Computed values

Compound; Symmetry; Case; Functional; Remark; Result; expt.
β-BaCu2S2; -; Sr_{Ba}, sublattice concentration 1/5; hybrid DFT (HSE06); doubtful; calculated largest energy gap near the Fermi level 1.610 eV; undoped BaCu2S2 (phase not stated): band gap 2.3 eV
tetragonal AgBGeO4; No. 82; Be_{B}, sublattice concentration 1/4; hybrid DFT (HSE06); -; "calculated largest energy gap near the Fermi level 2.989 eV; calculated gap between the highest occupied and lowest unoccupied levels 0.000 eV; total magnetization of the cell 1 μB; maximum local spin moment 0.136 μB"; -
trigonal Cd5HgS4Se2; No. 156; -; HISS; -; "calculated largest energy gap near the Fermi level 1.681 eV; calculated gap between the highest occupied and lowest unoccupied levels 1.681 eV"; -
cubic S2Ti; No. 227; Hf_{Ti}, sublattice concentration 1/16; hybrid DFT (HSE06); -; "calculated largest energy gap near the Fermi level 0.307 eV; calculated gap between the highest occupied and lowest unoccupied levels 0.307 eV"; undoped S2Ti (C6 (CdI2 type), P-3m1): optical gap 0.7 eV (298 K, near-stoichiometric, slightly Ti-rich)
monoclinic AlInN3Y; No. 4; neutral V_{Al}, 36-site supercell; r²SCAN+D3(BJ); doubtful; calculated largest energy gap near the Fermi level 0.975 eV; -
monoclinic Cd5S3Te3Zn; No. 8; neutral Te_{Cd} (site 4 of 5), 36-site supercell; DD-r²SCANH; -; "calculated largest energy gap near the Fermi level 1.533 eV; calculated gap between the highest occupied and lowest unoccupied levels 1.533 eV"; -
stannite-type CdCu2SnTe4; -; Mn_{Cd}, sublattice concentration 1/4; HSEsol; doubtful; calculated largest energy gap near the Fermi level 0.687 eV; -
rutile GeO2; P42/mnm; Te substituting for O, 1 in 32; hybrid DFT (HSE06); -; "calculated largest energy gap near the Fermi level 1.722 eV; calculated gap between the highest occupied and lowest unoccupied levels 1.722 eV"; undoped GeO2 (rutile, P42/mnm): band gap 4.6 eV (single crystal, spectroscopic ellipsometry)
β-GaS; P63/mmc; Fe substituting for Ga, 1 in 16; RS-DDH; doubtful; calculated largest energy gap near the Fermi level 1.188 eV; undoped GaS (P63/mmc): band gap 2.5 eV
enargite-type Cu3PSe4; -; Co_{Cu} (site 2 of 2), sublattice concentration 1/12; hybrid DFT (HSE06); doubtful: the result may owe much to the strain of another method's geometry; "calculated largest energy gap near the Fermi level 0.925 eV; calculated gap between the highest occupied and lowest unoccupied levels 0.925 eV"; undoped Cu3PSe4 (Pmn21): band gap 1.35 eV (optical band gap)
NiTaO4; I41md; -; HISS; -; "calculated largest energy gap near the Fermi level 2.476 eV; calculated gap between the highest occupied and lowest unoccupied levels 2.476 eV; maximum local spin moment 1.097 μB"; -
tetragonal GeMgP2; No. 122; Br_{P}, sublattice concentration 1/16; HSEsol; -; "calculated largest energy gap near the Fermi level 0.950 eV; calculated gap between the highest occupied and lowest unoccupied levels 0.842 eV"; undoped GeMgP2 (sphalerite, F-43m): band gap 2.0 eV